DFT results

DFT-PBEsol predicts that trigonal CsTlTiCl6 (P3m1) has a shear modulus (VRH average) of 5.43 GPa, an E_VRH of 13.88 GPa, a C11 of 29.24 GPa, a C12 of 11.88 GPa and a C13 of 3.13 GPa.
PET-MAD-S 1.6 (machine-learned potential) gives InSc3Al2N6 (Cm) a shear modulus (VRH average) of 80.89 GPa, an E_VRH of 209.4 GPa, a Poisson's ratio νH in the Hill approximation of 0.295, a longitudinal wave velocity of the polycrystalline aggregate of 7.996 km s⁻¹, an aggregate shear-wave velocity VS of 4.314 km s⁻¹ and a Debye temperature from elastic constants of 620.3 K.
vdW-DF predicts that rhombohedral silver tantalate (AgTaO3) (R-3c) has a shear modulus (VRH average) of 62.46 GPa, an E_VRH of 166.4 GPa, a Poisson's ratio νH in the Hill approximation of 0.332, a longitudinal wave velocity of the polycrystalline aggregate of 5.334 km s⁻¹, an aggregate shear-wave velocity VS of 2.674 km s⁻¹ and a Debye temperature from elastic constants of 381.7 K.
MACE-MPA-0 (machine-learned potential) gives cubic Ca2OsH6 (Fm-3m) a shear modulus (VRH average) of 41.15 GPa, an E_VRH of 100.7 GPa, a C11 of 117.8 GPa, a C12 of 31.92 GPa, a C44 of 40.01 GPa and a Poisson's ratio νH in the Hill approximation of 0.223.
PBE+U gives NiHfF6 (Fm-3m) a shear modulus (VRH average) of 33.37 GPa, an E_VRH of 87.83 GPa, a C11 of 189.7 GPa, a C12 of 24.49 GPa, a C44 of 16.25 GPa and a maximum local spin moment of 1.823 μB.
AM05 predicts that tetragonal NaMgSb (P4/nmm) has a shear modulus (VRH average) of 16.07 GPa, an E_VRH of 40.42 GPa, a C11 of 63.70 GPa, a C12 of 6.22 GPa and a C13 of 14.90 GPa.
PET-MAD-S 1.6 (machine-learned potential) predicts that orthorhombic WCuAl4 (Cmme) has a shear modulus (VRH average) of 21.43 GPa, an E_VRH of 60.02 GPa, a Poisson's ratio νH in the Hill approximation of 0.400, a longitudinal wave velocity of the polycrystalline aggregate of 4.597 km s⁻¹, an aggregate shear-wave velocity VS of 1.873 km s⁻¹ and a Debye temperature from elastic constants of 250.0 K.
PET-OMAD-S (machine-learned potential) gives ScTaC2 (R-3m) a shear modulus (VRH average) of 169.2 GPa, an E_VRH of 406.0 GPa, a C11 of 455.4 GPa, a C12 of 105.7 GPa, a C13 of 121.5 GPa and a C33 of 419.6 GPa.
DFT-PBE gives tetragonal Ba2PbSn3O9 (P4/mmm) a shear modulus (VRH average) of 84.51 GPa, an E_VRH of 210.5 GPa, a C11 of 250.9 GPa, a C12 of 81.93 GPa and a C13 of 79.86 GPa.
GFN1-xTB (tight binding) predicts that zinc blende copper monochloride (F-43m) has a shear modulus (VRH average) of 12.60 GPa, an E_VRH of 35.32 GPa, a C11 of 69.52 GPa, a C12 of 54.81 GPa and a C44 of 18.07 GPa. In the lab, it shows a shear modulus of 8.78 GPa (zincblende, Hill average from single-crystal stiffnesses, ultrasonic pulse), a Young's modulus of 24.8 GPa, a C11 of 45.5 GPa (cubic), a C12 of 36.3 GPa (single crystal, 300 K) and a C44 of 14.5 GPa (cubic).
PET-OMat-S (machine-learned potential) predicts that Pt3Ni5Si4 (P3m1) has a shear modulus (VRH average) of 51.65 GPa, an E_VRH of 139.8 GPa, a C11 of 294.8 GPa, a C12 of 186.5 GPa, a C13 of 125.5 GPa and a C33 of 142.4 GPa.
PET-OMat-S (machine-learned potential) gives L10 PdHg a shear modulus (VRH average) of 31.78 GPa, an E_VRH of 87.16 GPa, a C11 of 148.7 GPa, a C12 of 88.06 GPa, a C13 of 101.3 GPa and a C33 of 136.5 GPa.
DFT-PBEsol predicts that tetragonal cadmium selenogallate (CdGa2Se4) (I-4) (keeping the CdGa2S4 lattice) has a shear modulus (VRH average) of 22.31 GPa, an E_VRH of 60.46 GPa, a C11 of 92.13 GPa, a C12 of 48.03 GPa and a C13 of 66.15 GPa.
GFN1-xTB (tight binding) predicts that cubic lead monoselenide (PbSe) (Fm-3m) (pressure: 4 GPa) has a shear modulus (VRH average) of 51.34 GPa, an E_VRH of 133.4 GPa, a C11 of 329.3 GPa, a C12 of 1.19 GPa, a C44 of 17.18 GPa and a Poisson's ratio νH in the Hill approximation of 0.299. When PbSe (Fm-3m) at ambient pressure is measured, the shear modulus is 26.2 GPa (isotropic average of measured elastic constants), the Young's modulus is 64.3 GPa (polycrystal, resonant ultrasound spectroscopy) and the Poisson's ratio is 0.27 (polycrystal). When PbSe (rock salt, Fm-3m) at ambient pressure is measured, the C11 is 123.7 GPa (298 K), the C12 is 19.8 GPa (195.8 K) and the C44 is 15.9 GPa (298 K).
DFT-PBE predicts that monoclinic magnesium metagermanate (MgGeO3) (C2/m) (keeping the MgSiO3 lattice) has a shear modulus (VRH average) of 70.90 GPa, an E_VRH of 185.6 GPa, a Poisson's ratio νH in the Hill approximation of 0.309, a longitudinal wave velocity of the polycrystalline aggregate of 7.433 km s⁻¹ and an aggregate shear-wave velocity VS of 3.910 km s⁻¹. As measured, unstrained MgGeO3 (ilmenite structure, R-3) has a longitudinal speed of sound of 7.97 km/s (polycrystal) and a transverse speed of sound of 4.21 km/s (polycrystal).
MACE-MPA-0 (machine-learned potential) gives cubic AuInCr4Te8 (F-43m) a shear modulus (VRH average) of 18.55 GPa, an E_VRH of 49.86 GPa, a C11 of 71.54 GPa, a C12 of 44.07 GPa and a C44 of 22.69 GPa.
vdW-DF-cx predicts that hexagonal Be5Zn (P6/mmm) (remark: doubtful: the result may have an error that comes from the set-up or the analysis) has a shear modulus (VRH average) of 145.9 GPa, an E_VRH of 344.6 GPa, a C11 of 299.9 GPa, a C12 of 91.94 GPa, a C13 of 106.3 GPa and a C33 of 436.9 GPa.
MACE-MPA-0 (machine-learned potential) gives tetragonal Li5MoNAs2 (P4/mmm) a shear modulus (VRH average) of 36.22 GPa, an E_VRH of 90.79 GPa, a C11 of 85.70 GPa, a C12 of 34.79 GPa, a C13 of 34.52 GPa and a C33 of 212.9 GPa.
Stillinger-Weber (force field) predicts that cubic zinc monosulfide (ZnS) (F-43m) (keeping the ZnSe lattice) has a shear modulus (VRH average) of 37.74 GPa, an E_VRH of 94.80 GPa, a C11 of 103.7 GPa, a C12 of 45.31 GPa and a C44 of 44.83 GPa. When unstrained ZnS (cubic, F-43m) is measured, the C11 is 104 GPa (single crystal) and the C44 is 45.1 GPa (single crystal, 298 K, adiabatic). When unstrained ZnS (sphalerite, F-43m) is measured, the shear modulus is 31.5 GPa (298 K, isotropic average) and the C12 is 64.6 GPa (single crystal, 298 K). When unstrained ZnS (zincblende, F-43m) is measured, the Young's modulus is 75 GPa.
DFT-PBE predicts that FeSi-type ruthenium monosilicide has a shear modulus (VRH average) of 100.6 GPa, an E_VRH of 259.8 GPa, a C11 of 293.6 GPa, a C12 of 164.5 GPa and a C44 of 135.4 GPa.
SevenNet-l3i5 (machine-learned potential) gives NaBiHf2O6 (Fm-3m) a shear modulus (VRH average) of 74.66 GPa, an E_VRH of 195.2 GPa, a C11 of 335.6 GPa, a C12 of 85.83 GPa, a C44 of 52.21 GPa and a Poisson's ratio νH in the Hill approximation of 0.307.
SevenNet-l3i5 (machine-learned potential) gives TaNbCr2Al2C2 (P3m1) a shear modulus (VRH average) of 67.80 GPa, an E_VRH of 178.6 GPa, a C11 of 253.5 GPa, a C12 of 140.1 GPa, a C13 of 101.7 GPa and a C33 of 273.3 GPa.
DFT-PBEsol predicts that zinc-blende ZnSe (F-43m) has a shear modulus (VRH average) of 28.62 GPa, an E_VRH of 74.83 GPa, a C11 of 88.41 GPa, a C12 of 52.97 GPa and a C44 of 39.46 GPa. Experimentally, ZnSe (F-43m) has a shear modulus of 29.1 GPa, a Young's modulus of 67.2 GPa (cubic), a C11 of 80.96 GPa (single crystal), a C12 of 49.8 GPa (298 K) and a C44 of 40 GPa (zincblende, 298 K).
MACE-MPA-0 (machine-learned potential) gives Na2NbBiO6 (R3) a shear modulus (VRH average) of 31.70 GPa, an E_VRH of 82.13 GPa, a C11 of 153.9 GPa, a C12 of 74.24 GPa, a C13 of 29.50 GPa and a C33 of 80.14 GPa.
MACE-MPA-0 (machine-learned potential) gives LiMg2Zn (Fm-3m) a shear modulus (VRH average) of 23.38 GPa, an E_VRH of 57.08 GPa, a C11 of 47.42 GPa, a C12 of 27.44 GPa, a C44 of 40.81 GPa and a Poisson's ratio νH in the Hill approximation of 0.221.
PET-OMat-S (machine-learned potential) predicts that Ta2SiGe (Pmmm) has a shear modulus (VRH average) of 72.97 GPa, an E_VRH of 190.6 GPa, a Poisson's ratio νH in the Hill approximation of 0.306, a longitudinal wave velocity of the polycrystalline aggregate of 4.733 km s⁻¹, an aggregate shear-wave velocity VS of 2.502 km s⁻¹ and a Debye temperature from elastic constants of 327.2 K.
PET-MAD-S 1.6 (machine-learned potential) predicts that c-boron monoarsenide has a shear modulus (VRH average) of 119.6 GPa, an E_VRH of 274.2 GPa, a C11 of 251.7 GPa, a C12 of 67.85 GPa, a C44 of 142.7 GPa and a Poisson's ratio νH in the Hill approximation of 0.146. When BAs (F-43m) is measured, the shear modulus is 128 GPa (cubic), the Young's modulus is 388 GPa (cubic, single crystal), the C11 is 291 GPa (single crystal, 295 K, picosecond interferometry), the C12 is 79.5 GPa (cubic, single crystal, 298 K), the C44 is 173 GPa (single crystal, 295 K, picosecond interferometry) and the Poisson's ratio is 0.22 (cubic).
SevenNet-l3i5+D3(BJ) (machine-learned potential) gives alpha-trimagnesium dibismuthide a shear modulus (VRH average) of 9.84 GPa, an E_VRH of 27.58 GPa, a C11 of 54.93 GPa, a C12 of 43.39 GPa, a C13 of 37.40 GPa and a C33 of 73.46 GPa. Experiment gives it a shear modulus of 13.4 GPa (resonant ultrasound spectroscopy) and a Young's modulus of 36 GPa (by resonant ultrasound spectroscopy).
MACE-MPA-0 (machine-learned potential) predicts that cubic perovskite strontium hafnium sulfide has a shear modulus (VRH average) of 37.54 GPa, an E_VRH of 96.37 GPa, a C11 of 146.4 GPa, a C12 of 38.04 GPa, a C44 of 29.26 GPa and a Poisson's ratio νH in the Hill approximation of 0.283.
SevenNet-l3i5 (machine-learned potential) gives trigonal TiW2AlCo8 (P3m1) a shear modulus (VRH average) of 59.42 GPa, an E_VRH of 162.9 GPa, a C11 of 338.8 GPa, a C12 of 168.8 GPa, a C13 of 159.2 GPa and a C33 of 262.9 GPa.
DFT-PBE gives tetragonal In3P2As (I-4m2) a shear modulus (VRH average) of 28.60 GPa, an E_VRH of 73.05 GPa, a C11 of 98.95 GPa, a C12 of 23.38 GPa, a C13 of 41.86 GPa and a C33 of 79.47 GPa.
SevenNet-l3i5 (machine-learned potential) gives tetragonal Ba2ZrRuO6 (P4/mmm) a shear modulus (VRH average) of 83.56 GPa, an E_VRH of 212.1 GPa, a Poisson's ratio νH in the Hill approximation of 0.269, a longitudinal wave velocity of the polycrystalline aggregate of 6.377 km s⁻¹, an aggregate shear-wave velocity VS of 3.584 km s⁻¹ and a Debye temperature from elastic constants of 488.4 K.